First-principles data

GGA-PBE predicts that alpha-FeBiO3 (pressure: 20 GPa) has a theoretical smallest direct gap of 0.545 eV.

HSE06@PBE predicts that Li2Ta4O11 (R-3c) has a theoretical smallest direct gap of 5.470 eV.

GGA-PBE gives monoclinic GeSi2O6 (C2, monoclinic) (lattice fixed to that of SnSi2O6) a theoretical smallest direct gap of 4.347 eV.

WC gives rhombohedral MgGeN2 (R3m, rhombohedral) (ε_biax = +0.75% in the (0001) plane) (remark: doubtful: the gap is so narrow that the bands may be crossed or inverted) a theoretical smallest direct gap of 0.143 eV. When MgGeN2 (Pna21) is measured, the band gap is 4.28 eV (film, optical transmittance).

HSE06@PBE gives MgInSe2I (P2/m) a theoretical smallest direct gap of 1.465 eV.

HSEsol predicts that alpha-Si3N4 (pressure: 3 GPa) has a theoretical smallest direct gap of 6.046 eV. In the lab, Si3N4 (P31c) at ambient pressure shows an optical gap of 5.6 eV (powder, diffuse reflectance edge).

HSE06@PBE gives orthorhombic Zr2PbBaO6 (Amm2, orthorhombic) (ε_biax = -3% in the (100) plane) a theoretical smallest direct gap of 4.845 eV.

AM05 gives trigonal CdPb2S2Se (P3m1, trigonal) a theoretical smallest direct gap of 0.600 eV.

HSE06@PBE predicts that monoclinic As4P3Cl3 (Pc, monoclinic) has a theoretical smallest direct gap of 1.279 eV.

RPBE+SOC predicts that ZrC (F-43m) (on the lattice of SnC) has a theoretical smallest direct gap of 0.518 eV.

HSE06@PBE gives wurtzite GaN (P63mc, hexagonal) (+3.6% equibiaxial strain in (11-20), other strain components zero) a theoretical smallest direct gap of 2.456 eV. When unstrained GaN (P63mc) is measured, the band gap is 3.39 eV (bulk).

GGA-PBE predicts that orthorhombic SbF3 (Pnma, orthorhombic) has a theoretical smallest direct gap of 4.946 eV.

PBE+D3(BJ) predicts that Bi2Te2Se (R3m) (+1.6% uniaxial strain along [1-100], other dimensions held) has a theoretical smallest direct gap of 0.352 eV. Measurements on unstrained Bi2Te2Se (kawazulite, rhombohedral tetradymite-type, R-3m) find a band gap of 0.3 eV (single crystal, 295 K, infrared reflectance with Kramers-Kronig analysis).

HSE06 gives orthorhombic ordered TlCl0.5I0.5 (Amm2, orthorhombic) (uniaxial [100] strain of -1.5%) a theoretical smallest direct gap of 2.373 eV.

PBE0@PBE gives rhombohedral Ga2AlInO6 (R3, rhombohedral) (uniaxial [1-100] strain of +3%, laterally clamped) a theoretical smallest direct gap of 4.480 eV.

B3LYP gives tetragonal CdKSb (P4/nmm, tetragonal) (ε_biax = -3% in the (001) plane) a theoretical smallest direct gap of 0.907 eV.

HSE03 predicts that In3Ga2P5 (I-4m2) (-1.2% uniaxial strain along [100]) has a theoretical smallest direct gap of 1.349 eV.

HSE06@PBE gives rhombohedral GaBP2 (R3m, rhombohedral) (uniaxial [0001] strain of +1%, laterally clamped) a theoretical smallest direct gap of 2.126 eV.

HSEsol gives tetragonal Ti2Y2O5S2 (I4/mmm, tetragonal) (pressure: 4 GPa) a theoretical smallest direct gap of 1.750 eV. In the lab, Ti2Y2O5S2 (I4/mmm) at ambient pressure shows a band gap of 1.9 eV.

GGA-PBEsol gives cubic ZnLiN (F-43m, cubic) (+1.6% equibiaxial strain in (110), other strain components zero) a theoretical smallest direct gap of 0.506 eV. In experiments on unstrained ZnLiN (F-43m), the band gap is 1.98 eV (photoacoustic spectroscopy).

HSE06@PBE predicts that tetragonal Ag2Na2SeTe (P4mm, tetragonal) has a theoretical smallest direct gap of 0.948 eV.

GGA-PBE predicts that gamma-WO3 (uniaxial [001] strain of -0.8%) (remark: doubtful: the cells may differ in a second way, such as a distortion that only some of them made, so their differences needn't come from the stated change) has a theoretical smallest direct gap of 1.398 eV. In experiments on unstrained WO3 (P21/c), the smallest direct gap is 3.5 eV (direct optical gap, photoelectrochemical).

r2SCAN+rVV10 gives AuAsP2S7 (C2) a theoretical smallest direct gap of 1.389 eV.

vdW-DF-cx gives BiSbS3 (R3m) (-3% uniaxial strain along [1-100]) a theoretical smallest direct gap of 0.269 eV.